Simulation summary

We ran DFT (LDA) on CuAg in Pmmn and found that its E_f is 0.12 eV atom⁻¹.

When TaNbCo6Al4 in I4/mmm is calculated with hybrid DFT (HSE06), the volume is 12.0 Å³ per atom.

We ran DFT (LDA) on Si4GeSn3 in P2 (+2.4% uniaxial strain along [001], other dimensions held) and found that its density of states within about 0.2 eV of the Fermi energy is 0.041 states/eV per atom.

When LaPd2Al in R-3m is calculated with DFT (PBEsol), the wavenumber of the lowest-lying optical phonon at the Brillouin zone centre (negative if imaginary) is 92.76 1/cm.

We ran r²SCAN+rVV10 on CoCu5 in P2/m and found that its volume is 11.4 Å³ per atom.

Experimentally, ZrGeO4 (I41/a) has a = 4.871, c = 10.57 Å (scheelite). When scheelite-type ZrGeO4 is calculated with DFT (r2SCAN), the theoretical density is 6.017 g/cm^3, the average nearest-neighbor distance is 1.833 angstrom, the lattice parameter a is 4.872 angstrom and the ⟨d⟩ from the Zr site to its 8 NNs is 2.210 angstrom.

We ran PET-MAD-S 1.6 (machine-learned potential) on Ag2CaSnS4 in I-42m (remark: without LO-TO splitting) and found that its highest Γ-point phonon frequency is 337 1/cm.

We ran r²SCAN+SOC on Hf2ZrRh in P4/mmm (+0.8% uniaxial strain along [110]) and found that its density of states within about 0.2 eV of the Fermi energy is 0.881 states/eV per atom, its average vF is 3.451 10⁵ m/s, its energy difference ΔE with respect to the unstrained lattice is 0.559 meV atom⁻¹ and its σ (uniaxial, tension positive) is 1.050 GPa.

Experiment gives CuSbS2 (Pnma) a smallest direct gap of 1.45 eV (powder, diffuse reflectance). When chalcostibite CuSbS2 in Pnma is calculated with HISS, the theoretical smallest direct gap is 1.942 eV.

We ran DFT (r2SCAN) on SrMgZnGa2 in I-4m2 (at 3 GPa) and found that its volume is 20.8 Å³ per atom.

We ran DFT (PBEsol) on ZrNb2C2 in R-3m and found that its incompressibility is 232 GPa.

When Sc2GaAl3N6 in P3m1 is calculated with r²SCAN+rVV10, the electron effective mass m* is 0.53 mₑ.